1. TaTi2Nb3Pt2 in C2: r²SCAN density of states within about 0.4 eV of the Fermi level 0.700 states/eV per atom, energy of mixing from Ta3Nb3Pt2 and Ti3Nb3Pt2 in the R32 structure -11.21 meV/atom
2. LiMnF4 in P21/c, (010) surface, 4.6 Å film: GGA-PBEsol electron affinity 5.09 eV
3. Ti2ZnN, (10-10) film, about 13 Å thick, with Cr for the outermost Ti: GGA-PBEsol density of states within about 0.2 eV of the Fermi level 0.569 states/eV per atom, spin polarisation near the Fermi level -3.91 %, largest spin moment on one atom 2.166 μB
4. CoNiCuAl in F-43m: r2SCAN+SOC density of states within about 0.2 eV of the Fermi level 0.656 states/eV per atom
5. Ca4Mg in I4/m, (101) surface, 11.1 Å film: r²SCAN density of states within about 0.2 eV of the Fermi level 1.123 states/eV per atom
6. SrPtZn in P4/nmm, (100) surface, 8.7 Å film: rev-vdW-DF2 (remark: doubtful) density of states within about 0.2 eV of the Fermi level 0.385 states/eV per atom
7. InSiTe3, neutral Te vacancy in a sheet, 30-atom cell: r²SCAN (remark: doubtful) electron affinity 4.38 eV
8. Nb2MoAl3N6 in P3m1: r²SCAN density of states within about 0.4 eV of the Fermi level 0.454 states/eV per atom
9. Ta2Se in P4/nmm, sheet, 1 layer: HSE06+D3(BJ) computed band gap 0.00 eV; vs experimental value: bulk Ta2Se (P4/nmm): band gap = 0 eV (a metal, no gap)
10. ZrTiMn4, (10-10) film, about 12 Å thick, with Cr for the outermost Mn: GGA-PBEsol work function 3.64 eV
11. MoPtNi2 in I-4m2, (100) surface, 7.3 Å film: r²SCAN mean distance to the nearest neighbour 2.498 Å, distance between the film's outermost nuclei 5.430 Å, shortest distance between two atoms 2.425 Å
12. MgCd3S2Se2 in R3m, silver substitutional on magnesium, 1 in 4: r²SCAN lattice constant a 4.209 Å, lattice constant c 41.32 Å, mean distance from the doped site to its 4 nearest neighbours 2.589 Å, change in volume per atom -0.016 %
13. PdCuZn2 in P4/mmm, silver substitutional on palladium, 1 in 8: PET-OMAD-S (machine-learned potential) substitution energy 1.20 eV
14. TaNbW2 in Fm-3m, (110) surface, 6.8 Å film: r2SCAN+SOC work function 4.81 eV
15. PbCdSn2Te2Se2 in Pmmm: PET-OMat-S (machine-learned potential) (remark: doubtful: the cell and its end members may not have kept one structure) energy of mixing from PbCdSn2Se4 and PbCdSn2Te4 in the Pmmm structure 36.23 meV/atom
16. CoPd, (0001) film, about 8 Å thick ({111} on the underlying cubic axes), with Ag for the outermost Pd: PBEsol+SOC density of states within about 0.2 eV of the Fermi level 0.629 states/eV per atom, largest spin moment on one atom 1.712 μB, largest orbital moment on one atom, in size 0.100 μB
17. Fe2CoNi3 in P-3m1: GGA-PBEsol net moment 1.41 μB/atom
18. FePd5Sb in P4/mmm, osmium substitutional on iron, 1 in 4: r²SCAN (remark: doubtful: it includes the strain energy of another functional's geometry) substitution energy 2.21 eV
19. Mg2Pt in I4/mcm, (101) surface, 18.9 Å film: PET-OMAD-S (machine-learned potential) surface energy 1.14 J/m2
20. Heusler ScPd2Ga, lead substitutional on gallium, 6.25% Pb: HSE density of states within about 0.4 eV of the Fermi level 0.372 states/eV per atom
21. CoGa2 in I4/mmm, (100) surface, 4.0 Å film: PBEsol+DMFT largest lasting moment of a d shell in the paramagnet 0.238 μB, largest instantaneous moment of a d shell 1.398 μB, mass enhancement of the quasiparticles 1.284
22. BaAlInPo4 in I222: HSE computed band gap 1.22 eV
23. Zn2InAl2, (100) film, about 10 Å thick (on the ordered crystal's own axes), with Sn for the outermost In: HSE work function 4.43 eV
24. Fe2TiO5 in C2/c, Ta substituting for Ti, 1 in 4: r²SCAN lattice constant a 10.15 Å, lattice constant b 5.035 Å, lattice constant c 7.074 Å, mean distance from the doped site to its 6 nearest neighbours 1.988 Å, change in volume per atom 1.647 %
25. Hf3Ti9Ga4N2 in Fmmm: r²SCAN density 7.494 g/cm³, mean distance to the nearest neighbour 2.407 Å, lattice constant a 8.162 Å, lattice constant b 8.705 Å, lattice constant c 15.88 Å, mean distance from Ti to its nearest neighbour 2.317 Å
26. Ta3W in P4/mmm, molybdenum substitutional on tungsten, 1 in 8: HSE density of states within about 0.4 eV of the Fermi level 0.895 states/eV per atom
27. BaFeRhAs2 in I-4m2, (100) surface, 4.0 Å film: HSE12 net moment 0.75 μB/atom
28. CrRh2 in Cmcm, (010) surface, 13.7 Å film: HSE (remark: doubtful: it includes the strain energy of another functional's geometry) surface energy 3.07 J/m2
29. TaMoS3Se in P1, chromium substitutional on molybdenum (next to 3 S and 3 Se), 1 in 4: HSE (remark: doubtful: it includes the strain energy of another functional's geometry) substitution energy 0.57 eV
30. Mn3PtS8 in R-3m: r2SCAN+rVV10 hole mass (harmonic mean over directions) 1.456 m_e, largest spin moment on one atom 3.127 μB
31. Cu8Ge in I4/mmm, (100) surface, 3.8 Å film: HSE computed band gap 0.00 eV
32. Ba5Bi2O2 in C2/m: MACE-MPA-0+D3(BJ) (machine-learned potential) bulk modulus 24 GPa